1. NaSbO$_2$ (No. 15), neutral vacancy on the oxygen sublattice (VO), supercell size: 32 atoms: HSE06@PBE calculated max. energy gap near E$_F$ 1.368 eV, calculated HOMO-LUMO gap 1.368 eV
2. ZnCdS$_2$ (No. 156), magnesium incorporated on the zinc sublattice (MgZn), sublattice concentration 1/9: HSE06@PBE calculated max. energy gap near E$_F$ 2.522 eV, calculated HOMO-LUMO gap 2.522 eV
3. Ga$_3$InCdMgO$_8$ (No. 160), neutral indium-on-gallium antisite (InGa), supercell size: 28 atoms: PBE+D3 calculated max. energy gap near E$_F$ 1.925 eV, calculated HOMO-LUMO gap 1.925 eV
4. VTaAl$_2$O$_8$ (No. 8), neutral vacancy on the oxygen sublattice (v$_{\mathrm{O}}$) (site 5 of 8), supercell size: 36 atoms: HSE06+D3(BJ)-ATM (remark: doubtful) calculated max. energy gap near E$_F$ 2.252 eV
5. InScYN$_3$ (No. 156), neutral indium-on-scandium antisite (InSc) (site 1 of 2), supercell size: 36 atoms: HSE03 calculated max. energy gap near E$_F$ 2.064 eV, calculated HOMO-LUMO gap 2.064 eV
6. MgCdTe$_2$ (No. 156), neutral vacancy on the magnesium sublattice (VMg), supercell size: 36 atoms: PBEsol calculated max. energy gap near E$_F$ 1.237 eV, calculated HOMO-LUMO gap 0.000 eV
7. Al$_3$In$_2$As$_5$ (No. 8), neutral vacancy on the indium sublattice (VIn) (site 2 of 2), supercell size: 30 atoms: LAK calculated max. energy gap near E$_F$ 1.155 eV, calculated HOMO-LUMO gap 0.000 eV
8. MnLi$_2$N$_2$ (No. 164), carbon incorporated on the nitrogen sublattice (CN), 4.17% C doping: HSE06 calculated max. energy gap near E$_F$ 1.272 eV, calculated HOMO-LUMO gap 0.494 eV, total spin moment m$_s$ of the cell 35 μB, maximum spin magnetic moment on a single atom 3.164 μB
9. rock-salt PbTe, chlorine incorporated on the tellurium sublattice (ClTe), sublattice concentration 1/16: r2SCAN calculated max. energy gap near E$_F$ 0.511 eV, calculated HOMO-LUMO gap 0.000 eV; vs experiment: undoped PbTe (Fm-3m): band gap = 0.3 eV (298 K)
10. Na$_2$SeO$_3$ (No. 150), neutral vacancy on the sodium sublattice (VNa) (site 1 of 3), supercell size: 36 atoms: PBEsol calculated max. energy gap near E$_F$ 4.080 eV, calculated HOMO-LUMO gap 0.000 eV
11. wurtzite ZnS (No. 186), neutral fluorine in an interstitial position (F$_{\mathrm{i}}$), supercell size: 36 atoms: PBEsol calculated max. energy gap near E$_F$ 2.578 eV, calculated HOMO-LUMO gap 0.000 eV; vs experiment: undoped ZnS (2H, P63mc): band gap = 3.91 eV (2 K, gap at Gamma)
12. cristobalite-like GeSe$_2$ (No. 122), aluminum incorporated on the germanium sublattice (AlGe), 10% Al doping: PBE calculated max. energy gap near E$_F$ 1.167 eV, calculated HOMO-LUMO gap 0.000 eV; vs experiment: undoped GeSe2 (amorphous): optical gap = 2.25 eV
13. 1T-PtS$_2$: rev-vdW-DF2 calculated max. energy gap near E$_F$ 0.382 eV, calculated HOMO-LUMO gap 0.382 eV; vs experiment: band gap = 0.95 eV (layer-type structure)
14. Ga$_2$CdO$_4$ spinel, neutral cadmium-on-gallium antisite (CdGa), supercell size: 28 atoms: HSE06 (remark: doubtful: the moment doesn't fit the electron count, so bands are partly filled on this k-mesh) calculated max. energy gap near E$_F$ 2.192 eV, calculated HOMO-LUMO gap 0.000 eV, total spin moment m$_s$ of the cell 0.500 μB, maximum spin magnetic moment on a single atom 0.119 μB; vs experiment: undoped Ga2CdO4 (Fd-3m): band gap = 3.5 eV (powder, diffuse reflectance)
15. ZnMg$_5$O$_6$ (No. 12), neutral vacancy on the oxygen sublattice (VO) (next to 5 Mg and 1 Zn), supercell size: 24 atoms: HSE06@PBE calculated max. energy gap near E$_F$ 3.456 eV, calculated HOMO-LUMO gap 3.456 eV
16. CdBe3S3Se (P3m1), Sb substituting for S (site 1 of 3), 1 in 12: MS2 calculated max. energy gap near E$_F$ 0.588 eV, calculated HOMO-LUMO gap 0.000 eV
17. tetragonal BiOI (P4/nmm): HSE06@PBE calculated max. energy gap near E$_F$ 2.317 eV, calculated HOMO-LUMO gap 2.317 eV; vs experiment: band gap = 1.76 eV
18. YSc5N6 (P2/m), S substituting for N (site 4 of 4), 1 in 12: r2SCAN calculated max. energy gap near E$_F$ 0.330 eV, calculated HOMO-LUMO gap 0.000 eV
19. Sc$_2$LaS$_4$I (No. 123), neutral vacancy on the scandium sublattice (VSc), supercell size: 32 atoms: PBEsol calculated max. energy gap near E$_F$ 1.217 eV, calculated HOMO-LUMO gap 0.000 eV
20. sillimanite (Al$_2$SiO$_5$) (No. 62), fluorine incorporated on the oxygen sublattice (FO) (next to 1 Si), sublattice concentration 1/20: mBJ calculated max. energy gap near E$_F$ 6.428 eV, calculated HOMO-LUMO gap 0.000 eV; vs experiment: undoped Al2SiO5 (Pnma): band gap = 9.1 eV (single crystal, XPS valence edge plus core-level electron energy loss onset)
21. WO$_3$ (No. 113), nitrogen incorporated on the oxygen sublattice (NO) (next to 1 W), 4.17% N doping: HSE06 (remark: doubtful: the cells may differ in a second way, such as a distortion that only some of them made, so their differences needn't come from the stated change) calculated max. energy gap near E$_F$ 1.346 eV, calculated HOMO-LUMO gap 1.346 eV; vs experiment: undoped WO3 (P21/c): band gap = 2.8 eV (approximate)
22. Zr$_3$Rb$_2$OF$_{12}$ (No. 166), neutral vacancy on the rubidium sublattice (VRb) (site 3 of 3), supercell size: 36 atoms: PBEsol calculated max. energy gap near E$_F$ 5.636 eV, calculated HOMO-LUMO gap 0.000 eV
23. schiavinatoite (BNbO$_4$): HSE06 calculated max. energy gap near E$_F$ 4.414 eV, calculated HOMO-LUMO gap 4.414 eV
24. Mo$_2$S$_3$Se (No. 11): HSE06@PBE calculated max. energy gap near E$_F$ 1.278 eV, calculated HOMO-LUMO gap 1.278 eV; vs experiment: Mo2S3Se (alloy, P63/mmc): optical gap = 1.79 eV (1 layer, photoluminescence)
25. Mg2GaAl3O8 (Cm), neutral O vacancy (site 2 of 8), 28-atom cell: HSE06 calculated max. energy gap near E$_F$ 2.992 eV, calculated HOMO-LUMO gap 1.848 eV
26. Sr2HfZrO6 (I4/m): PBEsol calculated max. energy gap near E$_F$ 3.851 eV, calculated HOMO-LUMO gap 3.851 eV
27. MnS (No. 166), phosphorus incorporated on the sulfur sublattice (PS), sublattice concentration 1/14: PBEsol calculated max. energy gap near E$_F$ 0.250 eV, calculated HOMO-LUMO gap 0.000 eV
28. Pb$_2$K$_2$Si$_2$O$_7$ (No. 147), phosphorus incorporated on the oxygen sublattice (PO) (2-fold site), sublattice concentration 1/14: rSCAN (remark: doubtful) calculated max. energy gap near E$_F$ 1.483 eV
29. Al$_2$SeS (No. 187), neutral vacancy on the selenium sublattice (VSe), supercell size: 32 atoms: HSE06@PBE calculated max. energy gap near E$_F$ 1.333 eV, calculated HOMO-LUMO gap 1.333 eV
30. MnO (No. 166), nitrogen incorporated on the oxygen sublattice (NO), +4.5% biaxial strain in the (0001) plane, 1/16 doping: r2SCAN+rVV10 calculated max. energy gap near E$_F$ 1.419 eV, calculated HOMO-LUMO gap 0.000 eV; vs experiment: undoped MnO (Fm-3m): band gap = 3.7 eV
31. Ga$_2$ZnO$_4$ (No. 141), aluminum incorporated on the zinc sublattice (AlZn), sublattice concentration 1/4: PBEsol calculated max. energy gap near E$_F$ 2.314 eV, calculated HOMO-LUMO gap 0.000 eV
32. cubic SrF$_2$, neutral vacancy on the strontium sublattice (VSr), supercell size: 24 atoms: r2SCAN calculated max. energy gap near E$_F$ 7.595 eV, calculated HOMO-LUMO gap 0.000 eV